Within DFT-HSE06, a slab model of the (10$\bar{1}$1) surface of Mn$_{3}$Sn$_{2}$ (approximately 9 Å thick, with Pb on the outermost Sn sites) (remark: doubtful: the result may owe much to the strain of another method's geometry) is found to have a density of states within about 0.2 eV of the Fermi energy of 0.402 states/eV per atom, a spin polarization near the Fermi level of -27.36 % and a highest spin magnetic moment among all atomic sites of 3.638 Bohr magnetons.
CdNbVO6 (Amm2) was studied in DFT-PBEsol, where its V/N equals 18.5 Å^3/atom.
GaMg$_{3}$Y$_{4}$ (P4/mmm, No. 123) was studied in r²SCAN+D3(BJ), where its density of states within about 0.4 eV of the Fermi energy equals 0.823 states/eV per atom.
Within rev-vdW-DF2, SSc (10$\bar{1}$0) (P6$_{3}$/mmc, No. 194) (12.3 Å thick) is found to have a calculated electronic band gap of 0.00 eV. In the lab, bulk SSc (Fm-3m) shows a band gap of 0 eV (a metal, no gap).
Within DFT-PBEsol, CaCuRuSi$_{2}$ (100) (I$\bar{4}$m2, No. 119) (11.9 Å thick) is found to have a density of states within about 0.2 eV of the Fermi energy of 0.518 states/eV per atom.
Within BEEF-vdW, Li substituting for Pt in Pt2CuAl (P4/mmm) (1 in 16) (remark: doubtful: it includes the strain energy of another functional's geometry) is found to have an energy of substitution of 0.51 eV.
Substitutional Y on the W site (YW) in monoclinic MgO$_{4}$W (1 out of 8) was studied in DFT-HSE06, where its lattice constant a equals 4.731 Å, its cell parameter along the b axis equals 5.738 Å, its lattice constant c equals 4.988 Å, its mean distance between the dopant and its 6 nearest neighbours equals 2.224 Å and its ΔV$_{atom}$/V$_{atom}$ equals 3.277 %.
B incorporated on the C sublattice (B_C) in V3GaC (Cmcm) (1 out of 6) was studied in DFT-r2SCAN, where its energy of substitution equals 0.93 eV.
Within HSE12s, MgN$_{6}$Ti$_{5}$ (010) (C2/m, No. 12) (13.4 Å thick) (remark: doubtful: it includes the strain energy of another functional's geometry) is found to have a surface formation energy of 3.45 J m-2.
LaLuO$_{12}$W$_{3}$ (Cc, No. 9) was studied in DFT-PBEsol, where its V/N equals 13.9 Å^3/atom.
Substitutional Zr on the Al site (ZrAl) (site 1 of 2) in D022 Al$_{3}$Ti (1 out of 27) was studied in DFT-HSE06, where its density of states within about 0.4 eV of the Fermi energy equals 0.364 states/eV per atom.
Substitutional Au on the Si site (AuSi) in orthorhombic N$_{2}$SiZn (Pna2$_{1}$, No. 33) (1 out of 8) was studied in r²SCAN+rVV10, where its energy of substitution equals 9.93 eV.